With GW (G0W0@PBE), we obtain for CaSrO2 (P4/mmm) a calculated band gap of 5.36 eV.

Calculations on rock-salt lead selenide (Fm-3m) (+2% (001) biaxial strain, out-of-plane dimension fixed) with DFT-PBEsol (remark: without LO-TO splitting) yield a highest zone-center phonon of 53 cm⁻¹. Experiment gives unstrained PbSe (Fm-3m) a zone-centre TO phonon of 44 cm⁻¹ (300 K).

With DFT (r2SCAN), we obtain for a 2D form of arsenic trisulfide an electron affinity of 4.57 eV.

With LAK, we obtain for perovskite magnesium metagermanate (Pnma) (+1% (001) biaxial strain, out-of-plane dimension fixed) a calculated smallest direct gap of 3.823 eV. Experimentally, unstrained MgGeO3 (Pbca) has an optical gap of 5.68 eV (polycrystal, 295 K, diffuse reflectance).

Calculations on GaSc2N3 (P-3m1) with GW (G0W0@PBE) yield a calculated band gap of 1.76 eV.

With DFT-PBEsol, we obtain for Zn2MgTe3 (Imm2) a formation energy of -0.53 eV per atom.

With DFT (LDA), we obtain for Cu2PBr (R3m) a density of states within about 0.2 eV of the Fermi level of 0.511 states/eV per atom and a mean Fermi velocity of 4.356 10⁵ m/s.

Calculations on AgCoSi2 (Pmn21) with DFT-PBE yield a density of 6.495 g/cm³, a mean distance to the nearest neighbour of 2.364 Å, a lattice constant a of 3.199 Å, a lattice constant b of 5.755 Å, a lattice constant c of 6.194 Å and a mean distance from the Ag site to its 10 nearest neighbours of 2.697 Å.

Calculations on Au4N3Cl3 (C2) (uniaxial strain ε = +1% along [010]) with DFT-PBEsol yield a lattice constant a of 11.86 Å, a lattice constant b of 5.662 Å, a lattice constant c of 6.836 Å, a density of 8.282 g/cm³, a mean distance to the nearest neighbour of 2.122 Å and a shortest distance from Cl to its first shell of neighbours of 2.369 Å.

With DFT-PBEsol, we obtain for NbCoAl (Amm2) (+1% uniaxial strain along [010]) a longest distance from Nb to its first shell of neighbours of 3.259 Å and a mean transverse strain of -0.216 %.

With DFT (r2SCAN), we obtain for LiMnAs2O7 (C2) a magnetic moment of 0.00 μB per atom.

Calculations on a 2D form of thallium iodide with HSE06@PBE yield a calculated smallest direct gap of 3.324 eV.